Calculated properties

HISS run on In2Ga4AsP3BiSb in C2 (remark: doubtful) finished: theoretical band gap = 0.72 eV
PBEsol run on Sb2O2Se in I4/mmm finished: volume = 16.5 Å³/atom
r2SCAN run on Lu2S2Se in Immm finished: theoretical band gap = 2.14 eV
HSE06 run on RuSn2 in I4/mcm finished: volume = 19.3 Å³/atom; vs measured: volume 19.37 Å³/atom (diffraction)
HSE06 run on V3Pd2 in I4/mmm finished: volume = 13.8 Å³/atom
GFN1-xTB (tight binding) run on zinc-blende silicon carbide, +1% biaxial strain in the (111) plane, other dimensions held finished: energy relative to the unstrained cell = 3.629 meV/atom, mean in-plane stress, positive in tension = 5.046 GPa
PBEsol run on Ba3Au2Zn2As4 in P-3m1, -1.5% uniaxial strain along [1-100] (remark: without LO-TO splitting) finished: top optical phonon = 195 cm-1
SevenNet-0 (machine-learned potential) run on SrPdZn4 in F-43m finished: lowest optical phonon at the zone centre (negative if imaginary) = 27.68 cm⁻¹
PBEsol+D3(BJ) run on BiNO2F6 in Cmmm (remark: doubtful: it relaxed to a cell whose proportions differ from the given one's by over 8%) finished: energy of formation = -1.34 eV/atom
PET-OMAD-S (machine-learned potential) run on Zn6STe5 in C222 finished: bulk modulus = 52 GPa
r²SCAN+D3(BJ) run on Cu2GeCl6 in R-3 finished: mean electron mass = 0.39 m_e
r2SCAN run on LaY2NO2 in P-3m1 finished: volume = 15.2 Å³/atom
HSE06 run on AuCu5Ga2 in I4/mmm finished: density of states within about 0.2 eV of the Fermi level = 0.238 states/eV per atom
PBEsol run on CsAgSiF6 in P312 finished: elastic constant C33 = 25.17 GPa, elastic constant C44 = 9.57 GPa, Poisson's ratio (Hill average) = 0.372, longitudinal speed of sound in a polycrystal = 3.028 km/s, transverse speed of sound in a polycrystal = 1.369 km/s, elastic Debye temperature = 172.5 K
PBEsol run on AgCuCdSiSe4 in I-4, +3.6% uniaxial strain along [110], other dimensions held finished: lowest optical phonon at the zone centre (negative if imaginary) = 35.80 cm⁻¹
HSE06+D3(BJ) run on LaY3O4Br2I2 in I4mm finished: theoretical band gap = 4.59 eV
rVV10 run on AgAuGe2Se2S4 in Cm finished: volume = 24.2 Å³/atom
r²SCAN-L run on ordered Zr0.5Ti0.5As in P-3m1 finished: energy of formation = -0.89 eV/atom
MACE-MPA-0 (machine-learned potential) run on CaCu4Tl in F-43m finished: bulk modulus = 71 GPa
SOGGA11 run on Ca2RhPdZn in Cm finished: density of states within about 0.4 eV of the Fermi level = 0.444 states/eV per atom
LDA run on YRuSi in P-6m2 (remark: doubtful: it relaxed to a cell whose proportions differ from the given one's by over 8%) finished: density of states within about 0.2 eV of the Fermi level = 0.855 states/eV per atom, mean Fermi velocity = 3.203 10⁵ m/s
vdW-DF run on ordered InAs0.2Sb0.8 in Imm2 (remark: doubtful: it includes the strain energy of another functional's geometry) finished: energy of formation = -0.13 eV/atom
HISS run on Ti2Ni2InBi in I-42d finished: elastic Debye temperature = 360.5 K
HSE06 run on Ta2W4Mo in R-3m (remark: without LO-TO splitting) finished: top optical phonon = 248 cm-1